We ran r2SCAN+rVV10 on rock-salt HfN (No. 225) and found that its electronic DOS in a window of about ±0.2 eV centered on the Fermi energy is 0.294 states/eV per atom and its ⟨vF⟩ is 11.18 10⁵ m/s. When rhombohedral FePdNi₂ (No. 160) (-1% axial strain in the [0001] direction) is calculated with PBEsol, the volume per atom is 11.8 A^3/atom. When Mn (I-43m) is measured, the volume is 12.21 Å³/atom (298 K, diffraction). We ran PBEsol on cubic Mn (No. 225) and found that its volume per atom is 10.4 A^3/atom. We ran LDA on PbMgSeTe (P3m1) and found that its calculated electronic band gap is 0.77 eV.